Compound  Space group  System  Method  Remark  Result  expt.
orthorhombic WPt  Amm2, No. 38  neutral tungsten vacancy (next to 8 Pt and 4 W), Pt-rich limit, 36-atom supercell  GGA-PBEsol  -  formation energy 2.68 eV  -
HfIr6Si4  P-6m2  neutral Si vacancy (6-fold site), 33-atom cell  r2SCAN meta-GGA  -  mean outward shift of the defect site's first shell of neighbours -0.022 Å; largest shift of a host atom 0.497 Å  -
orthorhombic Ba2Au3Zn4Sn  C222, No. 21  neutral antisite zinc on the gold sublattice (4-fold site), 30-atom simulation cell  r2SCAN meta-GGA  -  density of states within about 0.4 eV of the Fermi level 0.461 states/eV per atom  -
CaTi2O4-type MgAl2O4  -  arsenic-for-magnesium substitution, site fraction 1/6  B1WC  -  theoretical widest gap near the Fermi level 2.867 eV; theoretical gap between filled and empty levels 1.977 eV; net spin moment of the cell 1 μB; largest spin moment on one atom 0.458 μB  -
YbFe2Ge2  I4/mmm  (100) surface, 3.9 Å film  PBEsol+SOC  4f levels left out  theoretical band gap 0.00 eV  bulk YbFe2Ge2 (I4/mmm): band gap = 0 eV (a metal, no gap)
tetragonal TiIr2Ga  P4/mmm, No. 123  neutral antisite titanium on the iridium sublattice, 32-atom simulation cell  r2SCAN meta-GGA  -  density of states within about 0.4 eV of the Fermi level 0.468 states/eV per atom  -
orthorhombic ordered Hg0.4Zn0.6Se(100) surface  Imm2, No. 44  slab thickness = 4.1 Å  r2SCAN meta-GGA  -  surface energy 0.25 J/m²  -
monoclinic ordered Ta0.4Nb0.6Ru  P2/m, No. 10  titanium-for-tantalum substitution, site fraction 1/6  GGA-PBEsol  -  density of states within about 0.4 eV of the Fermi level 0.633 states/eV per atom  -
ScHfGe4  Amm2  (110) surface, 8.0 Å film  r2SCAN meta-GGA  -  work function 4.23 eV  -
orthorhombic MgY3Pd2CuAl2  Amm2, No. 38  neutral antisite copper on the palladium sublattice, vs. pure elements, 36 atoms/cell  PET-OMat-S (machine-learned potential)  -  formation energy 1.36 eV  -
monoclinic Ba2Sr6Ca(110) surface  C2/m, No. 12  slab thickness = 10.8 Å  GGA-PBEsol  -  density of states within about 0.2 eV of the Fermi level 1.558 states/eV per atom  -
Sc3Rh2In3  P-62m  -  HSE06 hybrid DFT  -  density of states within about 0.4 eV of the Fermi level 0.487 states/eV per atom  -
orthorhombic Mg4Zn4S3O2SeTe2  Pmm2, No. 25  -  MACE-MPA-0 (machine-learned potential)  -  volume 21.3 Å³ per atom  -
tetragonal Zr2Ir3PtSi4  P-4m2, No. 115  neutral iridium vacancy (5-fold site), 40-atom simulation cell  HSE06 hybrid DFT  -  density of states within about 0.4 eV of the Fermi level 0.258 states/eV per atom  -
orthorhombic BaMgAl2Si  Imm2, No. 44  -  PET-OMAD-S (machine-learned potential)  -  bulk modulus 49 GPa  -
monoclinic Sr2ZnPAs(100) surface  P21/m, No. 11  slab thickness = 14.1 Å  HISS  -  theoretical smallest direct gap 1.349 eV  -
orthorhombic Ca2Ag4Al5  Fmmm, No. 69  -  vdW-DF2  -  density of states within about 0.4 eV of the Fermi level 0.337 states/eV per atom  -
RhNiP  P-62m  (10-10) surface, 20.4 Å film  optB88-vdW  doubtful: it includes the strain energy of another functional's geometry  surface energy 1.64 J/m²  -
hexagonal FeIrGa(10-10) surface  P-62m, No. 189  slab thickness = 10.3 Å  GGA-PBEsol  -  surface energy 2.13 J/m²  -
orthorhombic ReAuGa2  Pmma, No. 51  -  HSE06 hybrid DFT  -  density of states within about 0.4 eV of the Fermi level 0.300 states/eV per atom  -
TaMo2S6  -  sheet  MS-PBEl  -  work function 5.80 eV  -
BaAl2S2Se2  Cccm  P substituting for S, 1 in 8  DD-r²SCANH  doubtful  theoretical widest gap near the Fermi level 2.292 eV  -
monoclinic Co2PtCu12Al  C2/m, No. 12  -  GGA-PBEsol  -  density of states within about 0.4 eV of the Fermi level 0.652 states/eV per atom; spin polarisation near the Fermi level -47.46 %; largest spin moment on one atom 1.352 μB  -
orthorhombic SnGe2(001) surface  Imma, No. 74  slab thickness 12.0 Å, H-passivated  HSE06 hybrid DFT  -  ionization potential 4.51 eV  -
Fr2ScTlBr6  Fm-3m  I substituting for Br, 1 in 24  r²SCAN+rVV10+SOC  -  substitution energy 0.65 eV  -
tetragonal Hf3FeRh2  P4/mmm, No. 123  silver-for-rhodium substitution, site fraction 1/8  PBEsol+DMFT  -  largest lasting moment of a d shell in the paramagnet 0.583 μB; largest instantaneous moment of a d shell 1.757 μB  -
orthorhombic Mn2Pt5Zn  Pbam, No. 55  -  MACE-MPA-0 (machine-learned potential)  without LO-TO splitting  highest zone-center phonon frequency 215 cm⁻¹  -
Cu3Au-type Ni3Sn  -  aluminum-for-tin substitution, site fraction 1/8  LAK  -  density of states within about 0.4 eV of the Fermi level 0.794 states/eV per atom  -
Au3Ag2Bi3  P63/mcm  neutral Ag-on-Au antisite, 32-atom cell, from the pure elements  HSE06 hybrid DFT  doubtful: it includes the strain energy of another functional's geometry  formation energy 0.16 eV  -
monoclinic YScO4(010) surface  Cm, No. 8  slab thickness = 7.1 Å  GGA-PBEsol  -  electron affinity 1.49 eV  -
monoclinic AuNi3In  C2/m, No. 12  -  TM  -  theoretical band gap 0.00 eV  -
Ge2Si5C  Cm  -  HSE06 hybrid DFT  doubtful  theoretical smallest direct gap 0.479 eV  -